{"compound": "HfTiSn2C4", "space_group": "P3m1", "method": "r2SCAN meta-GGA", "remark": "without LO-TO splitting", "highest optical phonon frequency at Γ [cm-1]": 736}
{"compound": "tetragonal ordered Ta1.5Nb0.5Cr", "space_group": "P4/mmm", "system": "at the lattice parameters of Ta3NbMo2", "method": "DFT (PBEsol)", "remark": "without LO-TO splitting", "highest optical phonon frequency at Γ [cm-1]": 238}
{"compound": "cubic HfPtCuZn intermetallic", "space_group": "F-43m", "system": "at the lattice parameters of TaPtCuZn", "method": "GAM", "remark": "without LO-TO splitting", "highest optical phonon frequency at Γ [cm-1]": 201}
{"compound": "tetragonal ZrVGa intermetallic", "space_group": "P4/nmm", "method": "r2SCAN meta-GGA", "remark": "without LO-TO splitting", "highest optical phonon frequency at Γ [cm-1]": 270}
{"compound": "rhombohedral ordered SnS0.25Se0.25Te0.5", "space_group": "R3m", "system": "biaxially strained by +3.6% in the (11-20) plane", "method": "r2SCAN meta-GGA", "remark": "doubtful: the cells may differ in a second way, such as a distortion that only some of them made, so their differences needn't come from the stated change; without LO-TO splitting", "highest optical phonon frequency at Γ [cm-1]": 201}
{"compound": "tetragonal BaIrGe (barium iridium germanide)", "space_group": "P4/nmm", "system": "biaxially strained by -3% in the (001) plane", "method": "SevenNet-0 (machine-learned potential)", "remark": "without LO-TO splitting", "highest optical phonon frequency at Γ [cm-1]": 235}
{"compound": "4H-SiC", "space_group": "P6_3mc", "system": "strained +3% in shear between [0001] and [1-100]", "method": "Tersoff (force field)", "remark": "without LO-TO splitting", "highest optical phonon frequency at Γ [cm-1]": 988, "experimental value": "unstrained SiC (3-layer polytype, F-43m): highest zone-centre phonon 795 cm⁻¹ (Raman)"}
{"compound": "orthorhombic Ir2AuZn4 intermetallic", "space_group": "Cmmm", "method": "DFT (PBEsol)", "remark": "without LO-TO splitting", "highest optical phonon frequency at Γ [cm-1]": 249}